{"compound": "CdAu2SiSe4", "space_group": "I-42m, #121", "method": "LMBJ", "hole eff. mass (directional harmonic avg.) [mₑ]": 0.185}
{"compound": "Ga6Ir2CeLa", "space_group": "Amm2, #38", "system": "(001) in-plane biaxial strain of +2%", "method": "PBEsol", "min. optical phonon freq. at Γ (imag. as negative) [cm-1]": 44.78}
{"compound": "RhCo2Fe", "space_group": "I-4m2, #119", "system": "at a pressure of 4 GPa", "method": "PBEsol", "remark": "without LO-TO splitting", "ω_max(Γ) [cm-1]": 272}
{"compound": "Pb2Cd2S3Te", "space_group": "Cm", "system": "+1.6% uniaxial strain along [010]", "method": "HSE06", "min. optical phonon freq. at Γ (imag. as negative) [cm-1]": -50.73}
{"compound": "ZnHg3PbS5", "space_group": "R3m, #160", "method": "r2SCAN+rVV10", "volume [Å³/atom]": 25.7}
{"compound": "AgPdO2", "space_group": "Pmmm, #47", "system": "(001) in-plane biaxial strain of +1%", "method": "PBEsol", "min. optical phonon freq. at Γ (imag. as negative) [cm-1]": 116.7}
{"compound": "ZrBiSe", "space_group": "Immm", "method": "optB88-vdW", "computed bandgap energy [eV]": 0.00}
{"compound": "Hg3CdTeSSe2", "space_group": "Amm2, #38", "method": "Stillinger-Weber (force field)", "K_0 [GPa]": 52}
{"compound": "Cd3Mg2S2Se3", "space_group": "R3m, #160", "system": "same cell size and shape as Mg2Zn3S2Se3", "method": "PBEsol", "remark": "without LO-TO splitting", "ω_max(Γ) [cm-1]": 423}
{"compound": "VTi3C2N2", "space_group": "Cmmm, #65", "method": "r2SCAN+SOC", "density of states N(E) averaged over approximately E_F ± 0.2 eV [states/eV per atom]": 0.441}
{"compound": "Ti2LaCsO6", "space_group": "C2/m, #12", "method": "HSE06", "computed bandgap energy [eV]": 5.10}
{"compound": "galena (lead sulfide)", "space_group": "Fm-3m, #225", "system": "ε_biax = +2% in the (111) plane, all other strains zero", "method": "PET-OMAD-S (machine-learned potential)", "remark": "without LO-TO splitting", "ω_max(Γ) [cm-1]": 45, "experiment": "unstrained PbS (Fm-3m): highest zone-centre phonon 65 cm⁻¹ (at 300 K)"}